First-principles data

According to DFT (PBEsol), FeNiTe2 in #164 has a volume of 17.1 Å³ per atom.

According to DFT (PBE), AuCu3-type lanthanum tristannide has a volume of 27.9 Å³ per atom. Measurements on it find a volume of 27.34 Å³/atom (diffraction).

At the DFT (PBEsol) level, CsTlP2S6 in Imm2 shows a volume of 26.8 Å³ per atom.

According to r2SCAN meta-GGA, AgGaNBr in #160 has a volume of 17.2 Å³ per atom.

According to PET-OMat-S (machine-learned potential), L10 FeNi in P4/mmm has a volume of 11.2 Å³ per atom. Experimentally, FeNi (P4/mmm) has a volume of 11.49 Å³/atom (diffraction).

At the DFT (PBEsol) level, TiCrSi2 in #44 shows a volume of 13.2 Å³ per atom.

According to DFT (PBEsol), germanium (Ge) in #141 has a volume of 23.5 Å³ per atom. Experiment gives Ge (Fd-3m) a volume of 22.63 Å³/atom (diffraction).

At the PET-MAD-S 1.6 (machine-learned potential) level, In3AlP3Sb in #38 shows a volume of 26.5 Å³ per atom.

According to DFT (PBEsol), BiRuO3 in #161 has a volume of 11.8 Å³ per atom.

According to Stillinger-Weber (force field), Cd5SSe2Te2 in R3m has a volume of 29.5 Å³ per atom.

At the PET-OMat-S (machine-learned potential) level, Y3Si2I in #164 shows a volume of 27.7 Å³ per atom.

According to MACE-MPA-0 (machine-learned potential), Ti3GeN4O2 in #1 has a volume of 16.2 Å³ per atom.

At the SevenNet-0 (machine-learned potential) level, Pb5Se2Te3 in C2/m shows a volume of 33.3 Å³ per atom.

According to vdW-DF-C09, Hf2ZrSe6 in #12 has a volume of 24.5 Å³ per atom.

According to DFT (PBE), SrFe2As2 in I4/mmm (remark: doubtful) has a volume of 18.3 Å³ per atom. Measurements on it find a volume of 19.04 Å³/atom (diffraction).

At the DFT (PBEsol) level, NbNO in #109 shows a volume of 13.2 Å³ per atom. In the lab, NbNO (P21/c) shows a volume of 10.65 Å³/atom (diffraction).

At the DFT-LDA level, potassium nitrate phase IV shows a volume of 13.9 Å³ per atom. Experiment gives it a volume of 15.96 Å³/atom (298 K, diffraction).

According to DFT (PBE), MoGeSi in #65 has a volume of 14.5 Å³ per atom.

At the PBE+D3(BJ) level, antimony trisulfide (Sb2S3) in #166 shows a volume of 23.5 Å³ per atom. When Sb2S3 (Pnma) is measured, the volume is 24.38 Å³/atom (293 K, diffraction).

According to PET-MAD-S 1.6+D3(BJ) (machine-learned potential), Al3GaP4 in #186 has a volume of 20.2 Å³ per atom.

At the PET-OMat-S+D3(BJ) (machine-learned potential) level, WSSe in #164 shows a volume of 18.8 Å³ per atom.

According to SevenNet-0 (machine-learned potential), ferroelectric sodium nitrite has a volume of 13.8 Å³ per atom. When NaNO2 (Imm2) is measured, the volume is 13.83 Å³/atom (diffraction).

According to MEAM (force field), FeSi-type PdAl has a volume of 13.6 Å³ per atom.

At the DFT (PBE) level, ilmenite zinc metastannate shows a volume of 11.9 Å³ per atom.

According to PET-MAD-S 1.6+D3(BJ) (machine-learned potential), α-KHF2 in I4/mcm has a volume of 13.0 Å³ per atom. Experiment gives it a volume of 13.68 Å³/atom (diffraction).

According to MACE-MPA-0 (machine-learned potential), Ga4AlPAs4 in #44 has a volume of 23.0 Å³ per atom.

According to rev-vdW-DF2, Ge2SSe in #26 has a volume of 22.3 Å³ per atom.

According to DFT (PBE), In5AsSb4 in #119 has a volume of 35.1 Å³ per atom.

At the DFT (PBEsol) level, tantalum (Ta) in #229 shows a volume of 17.7 Å³ per atom. In experiments on it, the volume is 18.06 Å³/atom (diffraction).

At the DFT (PBE) level, CsCl-type rhodium aluminide shows a volume of 13.6 Å³ per atom.

According to MACE-MPA-0+D3(BJ) (machine-learned potential), CdTl2In2As4Se in #160 has a volume of 29.5 Å³ per atom.

At the MACE-MPA-0 (machine-learned potential) level, Ti3InO6 in #146 shows a volume of 11.3 Å³ per atom.